Within DFT-r2SCAN, PtCuAl3 in P3m1, trigonal is found to have a DOS within ~0.2 eV of EF of 0.186 states/eV per atom, a G_VRH of 80.27 GPa, a polycrystalline Young's modulus (Hill) of 201.6 GPa, an elastic modulus C11 of 229.6 GPa, an elastic modulus C12 of 90.09 GPa and an elastic modulus C13 of 71.95 GPa.

Within DFT-PBEsol, BaZn2Si2 in I4/mmm, tetragonal is found to have a DOS within ~0.2 eV of EF of 0.185 states/eV per atom, a G_VRH of 52.21 GPa, a polycrystalline Young's modulus (Hill) of 125.8 GPa, an elastic modulus C11 of 128.1 GPa, an elastic modulus C12 of 34.60 GPa and an elastic modulus C13 of 47.19 GPa.

Within DFT-PBEsol, α-Sn in Fd-3m, cubic (under uniaxial strain of -1% in the [111] direction) is found to have a DOS within ~0.2 eV of EF of 0.070 states/eV per atom, an E(ε) − E(0) of 0.566 meV atom⁻¹ and an axial stress under uniaxial loading (tensile positive) of -0.581 GPa.

alpha-Ti in P63/mmc was studied in PW91, where its DOS within ~0.2 eV of EF equals 1.114 states/eV per atom, its mean carrier speed at the Fermi energy equals 2.667 10⁵ m/s, its unscreened plasma energy averaged over polarisation directions equals 3.824 eV, its intraband plasma frequency ωp (E ∥ ab) equals 3.788 eV, its Drude plasma frequency for light polarized along c equals 3.896 eV and its ⟨ρλ⟩ (orientational average) equals 11.70 10⁻¹⁶ Ω m². In the lab, Ti (P63/mmc) shows a plasma energy of 2.52 eV (Drude fit by eye to infrared optical constants).

Within DFT-PBEsol, D022 NbPd3 in I4/mmm is found to have a DOS within ~0.2 eV of EF of 0.466 states/eV per atom, a mean carrier speed at the Fermi energy of 4.596 10⁵ m/s, a G_VRH of 95.76 GPa, a polycrystalline Young's modulus (Hill) of 252.2 GPa, an elastic modulus C11 of 309.1 GPa and an elastic modulus C12 of 201.5 GPa.

LiAg in Pm-3m, cubic (cell parameters taken from ScAg) was studied in PBE+SOC, where its DOS within ~0.2 eV of EF equals 0.306 states/eV per atom.

Within DFT-r2SCAN, perovskite MgCNi3 is found to have a DOS within ~0.2 eV of EF of 0.841 states/eV per atom, an unscreened plasma energy averaged over polarisation directions of 3.486 eV and a ⟨ρλ⟩ (orientational average) of 10.86 10⁻¹⁶ Ω m². Experimentally, it has a plasma energy of 2.11 eV (polycrystal, 300 K, Drude-Lorentz fit to infrared conductivity).

L12 HfIr3 was studied in DFT (LDA), where its DOS within ~0.2 eV of EF equals 0.661 states/eV per atom, its mean carrier speed at the Fermi energy equals 5.239 10⁵ m/s, its unscreened plasma energy averaged over polarisation directions equals 6.182 eV and its ⟨ρλ⟩ (orientational average) equals 7.723 10⁻¹⁶ Ω m².

Within DFT-r2SCAN, HfMoSi in P3m1, trigonal is found to have a DOS within ~0.2 eV of EF of 0.508 states/eV per atom, a mean carrier speed at the Fermi energy of 4.025 10⁵ m/s, a G_VRH of 42.22 GPa, a polycrystalline Young's modulus (Hill) of 115.9 GPa, an elastic modulus C11 of 207.3 GPa and an elastic modulus C12 of 100.1 GPa.

MoAg in Pmma, orthorhombic was studied in DFT-PBEsol, where its DOS within ~0.2 eV of EF equals 0.819 states/eV per atom and its mean carrier speed at the Fermi energy equals 3.871 10⁵ m/s.

face-centered cubic Al was studied in WC, where its DOS within ~0.2 eV of EF equals 0.403 states/eV per atom, its mean carrier speed at the Fermi energy equals 14.17 10⁵ m/s, its unscreened plasma energy averaged over polarisation directions equals 12.45 eV and its ⟨ρλ⟩ (orientational average) equals 5.008 10⁻¹⁶ Ω m². In the lab, it shows a plasma energy of 12.3 eV (Drude fit to optical data) and a product of resistivity and mean free path of 7.6 10⁻¹⁶ Ω m² (single crystal, by Fuchs' model, residual resistivity against thickness).

TaWN in P3m1, trigonal was studied in DFT-PBE, where its DOS within ~0.2 eV of EF equals 0.572 states/eV per atom and its mean carrier speed at the Fermi energy equals 6.334 10⁵ m/s.

TiHfCP in P3m1, trigonal was studied in DFT-PBE, where its DOS within ~0.2 eV of EF equals 0.583 states/eV per atom and its mean carrier speed at the Fermi energy equals 2.923 10⁵ m/s.

Within DFT-r2SCAN, WRuSi in F-43m, cubic (remark: doubtful) is found to have a DOS within ~0.2 eV of EF of 0.056 states/eV per atom.

CsCl-type RhIn was studied in DFT-PBEsol, where its DOS within ~0.2 eV of EF equals 0.625 states/eV per atom and its mean carrier speed at the Fermi energy equals 3.959 10⁵ m/s.

Within DFT (LDA), Ta3Ni in Pm-3m is found to have a DOS within ~0.2 eV of EF of 1.180 states/eV per atom and a mean carrier speed at the Fermi energy of 3.656 10⁵ m/s.